r²SCAN+U predicts that orthorhombic Na2 Ni1 O4 Pb1 [Pbcm] has a calculated electronic band gap of 1.37 eV.
DFT-r2SCAN gives tetragonal Ge1 Mo1 Si3 Ti1 [P4mm] a calculated electronic band gap of 0.00 eV.
DFT-r2SCAN predicts that tetragonal Be3 Hf2 O7 [P-42<sub>1</sub>m] has a formation energy of -3.27 eV per atom.
DFT-r2SCAN predicts that monoclinic La2 Nb2 O12 Sr1 W1 [P2<sub>1</sub>/c] has a mean atomic volume of 14.3 Å³ per atom.
MPB, on r²SCAN with the gap of HSE06 predicts that monoclinic ordered AgGeSbSe<sub>2.5</sub>S<sub>0.5</sub> [Pc] has a smallest centre-to-centre separation of a waveguide pair at λ = 1550 nm of 905 nm.
DFT-r2SCAN predicts that Ni2MnO3 [P-3m1] has a bulk modulus K of 199 GPa.
r²SCAN+rVV10 gives monoclinic P3 Pa1 Sr2 [C2/m] a static relative permittivity of 34.4.
DFT-r2SCAN gives tetragonal Nb2 Se1 [P4/nmm] a ratio of the second-largest to the largest principal plasma energy of 1, a solar absorptance of a flat surface of 45 %, a daylight transmittance at a film thickness of 10 nm of 28 %, a localised surface plasmon Q factor (−ε<sub>1</sub>/ε<sub>2</sub>) for 633 nm light of 0.00, an optical reflectivity at a wavelength of 633 nm of 53 % and a reflectance difference between polarizations at 633 nm of 6 points.
r²SCAN+rVV10 gives the (11-20) surface of Cd5Te4S [R3m] a surface energy per unit area of 0.35 J/m2.
DFT-HSE06 gives Ag2TeCl6 [P-31m] a calculated E<sub>g</sub> (direct) of 2.48 eV and a calculated electronic band gap E<sub>g</sub> with SOC included of 2.03 eV.
DFT-r2SCAN gives tetragonal In3 Li2 Sn3 [I-4m2] a transport spin polarization (negative if minority spins dominate) of 0.00 %, a smallest principal value of the plasma frequency tensor of 3.39 eV, a largest principal value of the plasma frequency tensor of 3.80 eV, a resistivity–MFP product of 28.5 10⁻¹⁶ Ω m², a ρλ figure of merit along the optimum axis of 26.2 10⁻¹⁶ Ω m² and a ρλ along the worst axis of 34.7 10⁻¹⁶ Ω m².
r²SCANh gives tetragonal Ge1 Li2 P2 [I-42d] a calculated E<sub>g</sub> (direct) of 2.28 eV, a density of 2.64 g cm⁻³ and a decomposition energy ΔE<sub>d</sub> (compound minus competing phases) of 60 meV/atom.
DFT-r2SCAN gives tetragonal Mg1 Ru5 Sc4 [P4/mmm] a density of 7.35 g cm⁻³, a decomposition energy ΔE<sub>d</sub> (compound minus competing phases) of 81 meV/atom, a cohesive energy of 5.32 eV per atom and a N(E<sub>F</sub>) of 0.92 per eV per atom.
r²SCAN+rVV10 predicts that orthorhombic Cu1 Hf1 Rb1 S3 [Cmcm] has a mean atomic volume of 21.9 Å³ per atom.
DFT-r2SCAN predicts that the (3-1-21) surface of ZrNb6 [R-3] has a workfunction of 4.42 eV.
Boltzmann equation in PET-MAD, on a structure that the potential relaxed and DFT didn't predicts that hexagonal Na1 O2 Ta1 [P-6m2] (temperature: 300) has an average lattice thermal conductivity at 300 K from the Boltzmann transport equation with a machine-learned potential of 43.83 W m⁻¹ K⁻¹, a lattice thermal conductivity along the most conductive direction at 300 K from the Boltzmann transport equation with a machine-learned potential of 61.51 W m⁻¹ K⁻¹, a smallest principal value of the MLIP-based BTE lattice thermal conductivity tensor at 300 K of 8.47 W m⁻¹ K⁻¹, a highest-to-lowest directional ratio of lattice thermal conductivity κ<sub>l</sub> at 300 K obtained by solving the BTE with a machine learning potential (MLP) of 7.26, a mean lattice contribution to the thermal conductivity at 300 K with all elements monoisotopic (Boltzmann equation, machine-learnt potential) of 43.84 W m⁻¹ K⁻¹ and a mean relative phonon linewidth at 300 K (BTE, machine-learning potential) of 0.90 %.
DFT-r2SCAN gives a (110) slab of cubic Fe1 N1 [F-43m] an IP of 4.37 eV.
DFT-r2SCAN predicts that orthorhombic F5 Na1 Ni1 [P2<sub>1</sub>2<sub>1</sub>2<sub>1</sub>] has a mean atomic volume of 11.5 Å³ per atom.
Meep, on r²SCAN with the gap of HSE06 predicts that cubic Ag3 Ge3 P6 Sn2 [I-43m] has an extinction ratio of the wire-grid polariser at a wavelength of 365 nm of 51.2 dB and an optical transmission through the wire-grid polarizer (WGP) at 365 nm of 60 %.
r²SCAN+rVV10 predicts that BaLaThCu3Sb4 [Cc] has a formation energy of -0.82 eV per atom.
DFT-r2SCAN predicts that orthorhombic Au1 O3 Sr2 [Immm] has a modulus of rigidity (G) of 45 GPa and an elastic modulus of 117 GPa.
r²SCAN, for the best-conducting or the mean polarisation predicts that trigonal Ag6 Al7 O12 [P-31m] has a lowest plasmon energy for the most conductive or the average polarisation of 1.64 eV.
DFT-r2SCAN gives a (100) slab of NaCl-type AlP a workfunction of 4.88 eV.
DFT-r2SCAN predicts that PtCdAs2P4 [Pnnn] has a density of 6.00 g cm⁻³, a cohesive energy of 3.37 eV per atom and a N(E<sub>F</sub>) of 0.228 per eV per atom.
r²SCAN+U predicts that Ni4TaNb3Sb4O24 [P2] has a largest site-resolved magnetic moment of 1.71 μB.
DD-r²SCANH with spin-orbit coupling gives monoclinic Bi2 O5 Sr2 [P2<sub>1</sub>/m] a calculated electronic band gap of 4.05 eV.
strained cells' stresses (r²SCAN) gives Te2S [C2] (temperature: 600, bands: hse06, carriers: holes, doping: 19) a longitudinal elastic stiffness given to AMSET of 27 GPa.
DFT-r2SCAN gives rhombohedral Fe1 Ru3 Si4 [R-3m] a total magnetic moment per atom of 0.00 μ_B/atom.
When Br2 Zn1 (I41/acd) is measured, the volume is 29.42 Å³/atom (diffraction). HSE06+D3 predicts that orthorhombic Br2 Zn1 [Ibam] has a mean atomic volume of 30.0 Å³ per atom.
DFT-r2SCAN predicts that rhombohedral Ir1 Pt1 Ra6 [R3] has a bulk modulus K of 11 GPa.
r²SCAN+rVV10 predicts that rhombohedral Li2 Pb1 Sn1 Te3 [R-3m] has a total magnetic moment per atom of 0.00 μ_B/atom.
Boltzmann equation in r²SCAN+U, with Mg's mass set to 58.7 predicts that tetragonal Mg1 Ni1 O2 [P4/mmm] (temperature: 300, grain: 20, mass of: Mg, mass: 58.7) (remark: without scattering by spins) has an average lattice thermal conductivity at 300 K (BTE, r2SCAN+U) with the atomic mass of one element changed of 38.26 W m⁻¹ K⁻¹, a largest eigenvalue of the κ<sub>l</sub> tensor at 300 K (Peierls–Boltzmann equation, r2SCAN+U, mass of one species rescaled) of 39.65 W m⁻¹ K⁻¹, a lattice thermal conductivity along the least conductive direction at 300 K (BTE, r2SCAN+U, atomic mass of one element modified) of 35.47 W m⁻¹ K⁻¹, a lattice thermal conductivity anisotropy ratio κ<sub>max</sub>/κ<sub>min</sub> at 300 K (BTE, r2SCAN+U, one element's mass changed) of 1.12, a directionally averaged lattice thermal conductivity of the isotopically pure crystal at 300 K from the Boltzmann transport equation using r²SCAN+U, with an altered atomic mass for one element of 39.79 W m⁻¹ K⁻¹ and a lattice thermal conductivity along the a axis at 300 K from the Boltzmann transport equation using r²SCAN+U, with the mass of one element altered of 39.65 W m⁻¹ K⁻¹.